Simulation summary

## pyrite-type ruthenium oxide, P_O defect, substitution level 1/32
LDA results
electronic density of states near the Fermi level (within about 0.4 eV): 0.601 states/eV per atom

## HfTi₂O(100) slab (Cmmm), thickness t = 9.2 Å
HSE06 results
electronic density of states near the Fermi level (within about 0.2 eV): 0.377 states/eV per atom

## Zr₃Te₂ (I4/mmm)
r²SCAN+D3(BJ) results
electronic density of states near the Fermi level (within about 0.4 eV): 0.605 states/eV per atom

## Ba₄Sr₃MgSi₄ (Pm)
MACE-MPA-0 (machine-learned potential) results
cell volume per atom: 33.6 Å^3/atom

## Mg₃Pb₅S₇Se (Cm), Cl_S defect (site 7 of 7), substitution level 1/21
r²SCAN+rVV10 results
ΔE_sub: -0.27 eV

## TiTe (P4/nmm), neutral C interstitial, 32-atom cell, Ti-rich
HSE06+D3(BJ) results
remark: doubtful: it includes the strain energy of another functional's geometry
ΔEf: 1.83 eV

## KRhSe₂(101̄0) slab (P3̄m1), thickness t = 16.5 Å
TASK results
VBM depth below vacuum: 2.81 eV

## beta-wolfram, Ag_W defect (14-fold site), 6.25% Ag doping
optB86b-vdW results
electronic density of states near the Fermi level (within about 0.4 eV): 0.533 states/eV per atom

## Ni2Si (P-62m)
r2SCAN results
bulk modulus B0: 221 GPa
experimental value: Ni2Si (orthorhombic Pbnm, Pnma): bulk modulus = 147 GPa (x-ray diffraction)

## D019 Ti₃Sn (P6₃/mmc), vanadium on the Sn site, substitution level 1/6
r²SCAN+D3(BJ)+SOC results
ΔE_sub: 1.97 eV

## Cs₄RuO₄ (C2/m)
PBEsol results
remark: doubtful: the gap is so narrow that the bands may be inverted
mh* (harmonic average over directions): 3.596 mₑ

## IrRh2Pt12 (I4/m)
PET-OMat-S (machine-learned potential) results
isotropic shear modulus μ (Hill approximation): 62.07 GPa
VRH-averaged elastic modulus E: 171.4 GPa
elastic constant C11: 310.4 GPa
elastic constant C12: 196.4 GPa
elastic constant C13: 211.3 GPa
elastic constant C33: 295.9 GPa

## magnesium zirconium trioxide (R3̄), Al_Mg defect, substitution level 1/8
PBEsol results
net spin magnetisation per cell: 1 Bohr magnetons
maximum spin magnetic moment on a single atom: 0.140 Bohr magnetons

## hafnium(IV) carbide (P6₃/mmc)
r2SCAN results
lattice parameter a: 3.256 Å
c-axis lattice parameter: 5.725 Å
density: 12.03 g cm⁻³
mean nearest-neighbour (NN) spacing: 2.363 Å
average distance from Hf to its 6 nearest neighbors: 2.363 Å
experimental value: HfC (rocksalt, Fm-3m): density = 12.3 g/cm³ (298 K)

## ZrTaC2 (P3m1), neutral Zr vacancy (site 3 of 3), 36-atom cell
BEEF-vdW results
electronic density of states near the Fermi level (within about 0.4 eV): 0.267 states/eV per atom

## GdScO3 (P21/m)
MACE-MPA-0 (machine-learned potential) results
cell volume per atom: 14.7 Å^3/atom
experimental value: GdScO3 (Pnma): volume = 12.47 Å³/atom (diffraction)